CaCdO<sub>2</sub> (R-3m) | DFT (PBEsol) | atomic volume: 13.2 Å³ per atom
oxygen (Cmcm) | rVV10 | atomic volume: 11.5 Å³ per atom
SrCaZn (P4/nmm) | HSEsol | atomic volume: 34.8 Å³ per atom
Si<sub>2</sub>SeO<sub>3</sub> (C2) | TM | atomic volume: 16.9 Å³ per atom
Mg<sub>2</sub>LaPt<sub>2</sub> (I4/mmm) | PET-OMat-S (machine-learned potential) | atomic volume: 21.5 Å³ per atom
SiGeN2 (Pmn21) | DFT (r2SCAN) | atomic volume: 13.6 Å³ per atom
BeSiSb<sub>2</sub> (I-42d) | HISS+SOC | atomic volume: 24.1 Å³ per atom
BaCaAu<sub>2</sub>AsP (C2/m) | DFT (r2SCAN) | atomic volume: 24.0 Å³ per atom
perovskite gadolinium scandium oxide | DFT (r2SCAN) | atomic volume: 12.5 Å³ per atom; vs expt.: volume = 12.47 Å³/atom (diffraction)
hexagonal close-packed elemental silver | DFT (LDA) | atomic volume: 16.1 Å³ per atom; vs expt.: volume = 17.81 Å³/atom (diffraction)
Ca<sub>2</sub>AuAg (P4/mmm) | optPBE-vdW | atomic volume: 24.7 Å³ per atom
TiNbAu (P4/nmm) | hybrid DFT (HSE06) | atomic volume: 17.1 Å³ per atom